Computed values

Task: estimate the DFT-PBEsol result for MoPt [P4/mmm].
Answer: electronic density of states near the Fermi level (within about 0.2 eV) 0.876 states/eV per atom and mean magnitude of the group velocity on the Fermi surface 4.503 10⁵ m/s

Q: What does DFT-PBE give for rhombohedral Sb [R-3m] (+1.5% uniaxial strain along [11-20], other dimensions held) (remark: doubtful)?
A: The electronic density of states near the Fermi level (within about 0.2 eV) is 0.062 states/eV per atom.

Task: estimate the DFT-PBE result for Zn<sub>2</sub>Cd<sub>3</sub>MgS<sub>6</sub> [P3m1] (+1% equibiaxial strain in (0001)).
Answer: effective mass of electrons 0.16 m_e

Task: estimate the SCAN result for ZrHf<sub>2</sub> [P-3m1] (at a pressure of 1 GPa).
Answer: electronic density of states near the Fermi level (within about 0.2 eV) 0.763 states/eV per atom

Task: estimate the DFT-PBE result for NbCrN<sub>2</sub> [P-6m2] (↑↓↑↓ spin stacking of (10-11) planes).
Answer: electronic density of states near the Fermi level (within about 0.4 eV) 0.547 states/eV per atom and maximum site-projected spin moment 1.050 Bohr magnetons

Task: estimate the DFT-PBE result for Cd<sub>2</sub>AgCCl [Imma] (Ima2 configuration).
Answer: bulk modulus B 69 GPa

Q: What does SevenNet-l3i5 (machine-learned potential) give for SnGaMo<sub>3</sub>Zr<sub>3</sub> [R3]?
A: The C44 is 67.41 GPa.

Task: estimate the DFT-PBEsol result for bcc Ta.
Answer: bulk modulus B 207 GPa
When it is measured, the bulk modulus is 197 GPa (polycrystal, 293 K).

Task: estimate the PBEsol+D3 result for Al<sub>3</sub>In<sub>2</sub>P<sub>2</sub>As<sub>3</sub> [R3m] (at a pressure of 8 GPa).
Answer: volume 21.8 Å3/atom

Q: What does RPBE give for ScSi<sub>2</sub>NbO<sub>8</sub> [I-4m2]?
A: The effective mass of electrons is 2.01 m_e.

Task: estimate the optB88-vdW result for MgVAsO6 [Cm] (at 1.5 GPa).
Answer: volume 11.2 Å3/atom

Task: estimate the MACE-MPA-0 (machine-learned potential) result for Ta2AsP [Imm2] (+4.5% uniaxial strain along [010], other dimensions held).
Answer: strain energy per atom 34.57 meV/atom and axial stress under uniaxial loading (tensile positive) 14.54 GPa

Q: What does DFT-PBEsol give for a 2D form of CrCoS<sub>2</sub>Br<sub>2</sub> (in-plane strain: +1.6%, biaxial) (remark: doubtful)?
A: The workfunction is 5.65 eV.

Q: What does HSE06@PBE give for CaMg2Sb2 [P-3m1] (+0.75% biaxial strain in the (0001) plane)?
A: The computed E<sub>g</sub>^dir is 1.819 eV.

Q: What does rev-vdW-DF2 give for SnO [Cmce]?
A: The volume is 18.0 Å3/atom.
Experimentally, SnO (P4/nmm) has a volume of 18.13 Å³/atom (296 K, diffraction).

Task: estimate the Stillinger-Weber (force field) result for CdHg<sub>2</sub>STe<sub>2</sub> [Imm2].
Answer: lowest zone-center optical phonon frequency (negative if imaginary) 48.00 cm^-1

Q: What does DFT (r2SCAN) give for MgSO<sub>4</sub> [Cmcm] (uniaxially strained by -1.5% along [010])?
A: The cell parameter a is 5.186 Å, the length of lattice vector b is 7.757 Å, the unit cell dimension c is 6.445 Å, the density ρ is 3.084 g/cm^3, the mean nearest-neighbour (NN) spacing is 1.555 Å and the shortest Mg nearest-neighbour distance is 1.992 Å.
Experiment gives MgSO4 (Cmcm) a = 5.169, b = 7.868, c = 6.467 Å (4.2 K, neutron powder diffraction, on the paper's own axes). Experiment gives unstrained MgSO4 (Cmcm) a density of 2.93 g/cm³.

Q: What does DFT-PBE give for beta-V<sub>2</sub>N?
A: The volume is 10.5 Å3/atom.

Q: What does DFT-PBE give for B2 RhAl [Pm-3m]?
A: The electronic density of states near the Fermi level (within about 0.2 eV) is 0.291 states/eV per atom, the mean magnitude of the group velocity on the Fermi surface is 5.463 10⁵ m/s, the Voigt–Reuss–Hill shear modulus is 90.86 GPa, the VRH Young's modulus is 236.0 GPa, the C11 is 288.1 GPa and the C12 is 149.5 GPa.

Task: estimate the DFT-PBEsol result for PtP<sub>2</sub> [C2/c].
Answer: lowest zone-center optical phonon frequency (negative if imaginary) 102.9 cm^-1

Task: estimate the DFT-PBEsol result for MgHg3S2Se2 [Amm2].
Answer: volume 26.5 Å3/atom

Task: estimate the HSE06@PBE result for Pb<sub>2</sub>NaCsBr<sub>6</sub> [P4/mmm].
Answer: computed E<sub>g</sub>^dir 2.147 eV

Task: estimate the DFT-PBE result for MgZn5O6 [P3m1] (remark: doubtful: the differences between the cells may be largely numerical noise or rounding).
Answer: hole conductivity effective mass (directional harmonic mean) 0.593 m_e

Task: estimate the DFT-PBE result for ZnHgCdTe<sub>3</sub> [P3m1] (uniaxially strained by -0.8% along [11-20]).
Answer: average lateral strain 0.260 %